Computed values

Q: What does PBE+D3(BJ) give for ZrHf4Se10 (No. 12)?
A: The volume is 24.3 Å3/atom.

Task: estimate the GGA-PBE result for yttrium indate (No. 6).
Answer: calculated band gap Eg 2.04 eV
In experiments on YInO3 (P63cm), the band gap is 3.8 eV (powder, diffuse reflectance edge).

Q: What does MACE-MPA-0 (machine-learned potential) give for Bi2Na2S3O (No. 44)?
A: The heat of formation is -0.84 eV/atom.

Q: What does GGA-PBE give for the (11-20) surface plane of InScN2 (No. 166) (4.9 Å film)?
A: The workfunction is 3.96 eV.